According to PET-OMAD-S (machine-learned potential), MgAgAl intermetallic [Cmcm, orthorhombic] has an E_f of -0.13 eV/atom.
According to GGA-PBEsol, MgLa3N (magnesium lanthanum nitride) [Pm-3m, cubic] (using the MgY3N cell parameters) has an average DOS within approximately ±0.2 eV of the Fermi level of 0.756 states/eV per atom.
At the optPBE-vdW level, Nb2AlSiGe [Imm2, orthorhombic] shows an E_f of -0.26 eV/atom.
At the RS-DDH level, SnPbAuI7 (tin lead gold iodide) [P1, triclinic] shows a theoretical energy gap of 1.51 eV.
According to GGA-PBEsol, V2NSb [P63/mmc, hexagonal] (remark: without LO-TO splitting) has a highest-frequency Γ mode without LO–TO splitting of 587 cm⁻¹.
At the optB88-vdW level, SrCu5 intermetallic [F-43m, cubic] shows an E_f of -0.01 eV/atom.
According to HSE, orthorhombic NiGe [Pnma, orthorhombic] has an atomic volume of 13.2 Å³ per atom. Experiment gives it a volume of 13.40 Å³/atom (diffraction).
At the HSE level, CuAl2-type In2Cu [I4/mcm] (+1.5% shear strain between [001] and [100]) shows a theoretical energy gap of 0.00 eV.
According to HSEsol, Pb4S3Te [C2/m] has an atomic volume of 27.4 Å³ per atom.
According to DFT-LDA, GaBNP [Pmc21, orthorhombic] has a theoretical energy gap of 0.38 eV.
At the HSE level, GeSi3 [C2/m] (on the lattice of SnSi3) shows a theoretical energy gap of 1.22 eV.
According to PBE0, Sn2S3Se [P-1] has a theoretical energy gap of 2.29 eV.
At the HSE level, La4YSi2O12 [Cm, monoclinic] shows an E_f of -3.16 eV/atom.
At the HSE level, Y2PdCdAl4 intermetallic [Amm2, orthorhombic] shows an average DOS within approximately ±0.2 eV of the Fermi level of 0.302 states/eV per atom.
According to MS2, ordered Hf0.5Zr0.5B [Amm2, orthorhombic] has an average DOS within approximately ±0.2 eV of the Fermi level of 0.607 states/eV per atom and a Fermi-surface average of v_F of 3.834 10⁵ m/s.
At the GGA-PBEsol level, Ti2Pt2InSb [I-42d] shows a harmonic average of the effective mass of holes over crystal directions of 0.785 m_e, a G_VRH of 56.58 GPa, an aggregate Young's modulus Y (VRH) of 150.5 GPa, an elastic stiffness constant C11 of 209.7 GPa and an elastic stiffness constant C12 of 117.0 GPa.